Calculations on Ru2CoPdSi8 in R-3m with SevenNet-0 (machine-learned potential) (remark: without LO-TO splitting) yield a maximum zone-center phonon frequency (no LO-TO splitting) of 350 1/cm.

Calculations on hexagonal intermetallic CoCu in P-6m2 with EAM (force field) (remark: without LO-TO splitting) yield a maximum zone-center phonon frequency (no LO-TO splitting) of 294 1/cm.

With MACE-MPA-0 (machine-learned potential), we obtain for TiNbRu4 in F-43m (remark: without LO-TO splitting) a maximum zone-center phonon frequency (no LO-TO splitting) of 313 1/cm.

With PET-MAD-S 1.6 (machine-learned potential), we obtain for osbornite (titanium nitride) ((001)-plane biaxial strain: +1%) (remark: without LO-TO splitting) a maximum zone-center phonon frequency (no LO-TO splitting) of 544 1/cm.

With PET-OMat-S (machine-learned potential), we obtain for orthorhombic zirconium vanadium oxide ZrVO4 in Pmc21 (remark: without LO-TO splitting) a maximum zone-center phonon frequency (no LO-TO splitting) of 919 1/cm.

Calculations on half-Heusler NbCoSb in F-43m (+2.4% (001) biaxial strain, out-of-plane dimension fixed) with DFT-r2SCAN (remark: without LO-TO splitting) yield a maximum zone-center phonon frequency (no LO-TO splitting) of 206 1/cm.

Calculations on hexagonal strontium platinum antimonide SrPtSb in P-6m2 (+1.5% (0001) biaxial strain, out-of-plane dimension fixed) with DFT-PBE (remark: without LO-TO splitting) yield a maximum zone-center phonon frequency (no LO-TO splitting) of 164 1/cm.

Calculations on trigonal intermetallic CoAgAl in P3m1 with EAM (force field) (remark: without LO-TO splitting) yield a maximum zone-center phonon frequency (no LO-TO splitting) of 277 1/cm.

Calculations on tetragonal intermetallic MoAl2 in P4/mmm with DFT-PBE (remark: without LO-TO splitting) yield a maximum zone-center phonon frequency (no LO-TO splitting) of 370 1/cm.

With SevenNet-0 (machine-learned potential), we obtain for CdHgZn2S4 in P3m1 (-1.2% biaxial strain in the (0001) plane) (remark: without LO-TO splitting) a maximum zone-center phonon frequency (no LO-TO splitting) of 302 1/cm.

Calculations on rhombohedral magnesium aluminum hafnium oxide MgAl2HfO6 in R32 with MACE-MPA-0 (machine-learned potential) (remark: without LO-TO splitting) yield a maximum zone-center phonon frequency (no LO-TO splitting) of 741 1/cm.

With DFT-PBE, we obtain for cubic perovskite cesium lead iodide (P = 3 GPa) (remark: without LO-TO splitting) a maximum zone-center phonon frequency (no LO-TO splitting) of 116 1/cm.

Calculations on tetragonal Mn6Ga2CN in P4/mmm with PET-OMat-S (machine-learned potential) (remark: without LO-TO splitting) yield a maximum zone-center phonon frequency (no LO-TO splitting) of 711 1/cm.

With PBE+D3(BJ), we obtain for trigonal In3GaSe3S in P3m1 ((0001)-plane biaxial strain: -1.6%) (remark: without LO-TO splitting) a maximum zone-center phonon frequency (no LO-TO splitting) of 287 1/cm.

Calculations on NiAs-type nickel bismuthide (ε_[0001] = +2%, uniaxial) with DFT-r2SCAN (remark: without LO-TO splitting) yield a maximum zone-center phonon frequency (no LO-TO splitting) of 194 1/cm.

Calculations on trigonal Sn3SeTe2 in P-3m1 (-2.25% (0001) biaxial strain, out-of-plane dimension fixed) with DFT-PBE (remark: without LO-TO splitting) yield a maximum zone-center phonon frequency (no LO-TO splitting) of 146 1/cm.

Calculations on trigonal gallium vanadium carbide GaVC2 in P3m1 with PET-OMAD-S (machine-learned potential) (remark: without LO-TO splitting) yield a maximum zone-center phonon frequency (no LO-TO splitting) of 838 1/cm.

Calculations on tetragonal yttrium scandium indium nitride Y2ScInN4 in I-4m2 with PET-MAD-S 1.6+D3(BJ) (machine-learned potential) (remark: without LO-TO splitting) yield a maximum zone-center phonon frequency (no LO-TO splitting) of 471 1/cm.

With DFT-PBEsol, we obtain for hexagonal zinc telluride in P63mc ((0001)-plane biaxial strain: -1.5%) (remark: without LO-TO splitting) a maximum zone-center phonon frequency (no LO-TO splitting) of 190 1/cm. Experimentally, unstrained ZnTe (zinc blende, F-43m) has a highest zone-centre phonon of 177 cm⁻¹ (single crystal, 300 K, off-resonance Raman).

With PET-OMat-S+D3(BJ) (machine-learned potential), we obtain for rhombohedral GaSbSe2Te in R3m (remark: without LO-TO splitting) a maximum zone-center phonon frequency (no LO-TO splitting) of 215 1/cm.

Calculations on orthorhombic barium strontium titanium oxide BaSr2Ti3O9 in Cmmm with rigid-ion Morse (force field) (remark: without LO-TO splitting) yield a maximum zone-center phonon frequency (no LO-TO splitting) of 725 1/cm.

Calculations on alpha-cesium chloride (P = 1.5 GPa) with DFT (LDA) (remark: without LO-TO splitting) yield a maximum zone-center phonon frequency (no LO-TO splitting) of 129 1/cm. When CsCl (Pm-3m) is measured, the highest zone-centre phonon is 101 cm⁻¹ (film, far-infrared transmission).

Calculations on AlIn2GaAs4 in P-42m (-0.8% uniaxial strain along [001]) with SevenNet-l3i5 (machine-learned potential) (remark: without LO-TO splitting) yield a maximum zone-center phonon frequency (no LO-TO splitting) of 310 1/cm.

Calculations on Cd3HgS4 in P3m1 (on the lattice of Cd3HgSe4) with PET-OMAD-S (machine-learned potential) (remark: without LO-TO splitting) yield a maximum zone-center phonon frequency (no LO-TO splitting) of 244 1/cm.

With rev-vdW-DF2, we obtain for HfTe2 in P-3m1 (+1% biaxial strain in the (0001) plane) (remark: without LO-TO splitting) a maximum zone-center phonon frequency (no LO-TO splitting) of 175 1/cm.

Calculations on orthorhombic Sn2GeSi in Pmm2 with SevenNet-0 (machine-learned potential) (remark: doubtful: it relaxed to a cell whose proportions differ from the given one's by over 8%; without LO-TO splitting) yield a maximum zone-center phonon frequency (no LO-TO splitting) of 340 1/cm.

Calculations on monoclinic PbGeSi4N8 in Pm with PET-MAD-S 1.6 (machine-learned potential) (remark: without LO-TO splitting) yield a maximum zone-center phonon frequency (no LO-TO splitting) of 1021 1/cm.

Calculations on monoclinic silver diphosphide in P21/c with DFT-PBE (remark: without LO-TO splitting) yield a maximum zone-center phonon frequency (no LO-TO splitting) of 454 1/cm.

With SevenNet-l3i5 (machine-learned potential), we obtain for double perovskite Cs2CuBiCl6 in Fm-3m (P = 2 GPa) (remark: without LO-TO splitting) a maximum zone-center phonon frequency (no LO-TO splitting) of 268 1/cm.

Calculations on tetragonal hafnium molybdenum nitride HfMoN2 in P4/mmm with SevenNet-0 (machine-learned potential) (remark: without LO-TO splitting) yield a maximum zone-center phonon frequency (no LO-TO splitting) of 438 1/cm.

Calculations on tetragonal GeSb2Se4 in I-4m2 with PET-MAD-S 1.6 (machine-learned potential) (remark: without LO-TO splitting) yield a maximum zone-center phonon frequency (no LO-TO splitting) of 138 1/cm.

With SevenNet-0 (machine-learned potential), we obtain for LuNbO4 in Cmmm (remark: without LO-TO splitting) a maximum zone-center phonon frequency (no LO-TO splitting) of 744 1/cm.